Simulation summary

hexagonal ordered W0.5Mo0.5S2 (P-6m2, no. 187) (+1.5% strain applied along the [0001] axis) was studied in LDA (remark: without LO-TO splitting), where its highest zone-center phonon equals 473 cm-1.

VCrSi2 (P21) was studied in PET-OMat-S (machine-learned potential) (remark: without LO-TO splitting), where its highest zone-center phonon equals 464 cm-1.

Within r2SCAN, Zr3Sn (Fm-3m) (on the lattice of Ti3Sn) (remark: without LO-TO splitting) is found to have a highest zone-center phonon of 239 cm-1.

NaPF4 (Cmcm) was studied in SevenNet-0+D3(BJ) (machine-learned potential) (remark: without LO-TO splitting), where its highest zone-center phonon equals 680 cm-1.

Within PBE, trigonal Rb2PtC2 (P-3m1, no. 164) (using the K2PtC2 cell parameters) (remark: without LO-TO splitting) is found to have a highest zone-center phonon of 1809 cm-1. In the lab, unstrained Rb2PtC2 (P-3m1) shows a highest zone-centre phonon of 1833 cm⁻¹ (powder, Raman).

tetragonal SrAgSF (P4/nmm, no. 129) (-2.4% strain applied along the [001] axis) was studied in PBEsol (remark: without LO-TO splitting), where its highest zone-center phonon equals 311 cm-1.

hexagonal trititanium aluminide (P6_3/mmc, no. 194) was studied in SevenNet-l3i5 (machine-learned potential) (remark: without LO-TO splitting), where its highest zone-center phonon equals 304 cm-1.

Cs2SnCl3I3 (R3m) was studied in SevenNet-l3i5 (machine-learned potential) (remark: without LO-TO splitting), where its highest zone-center phonon equals 266 cm-1.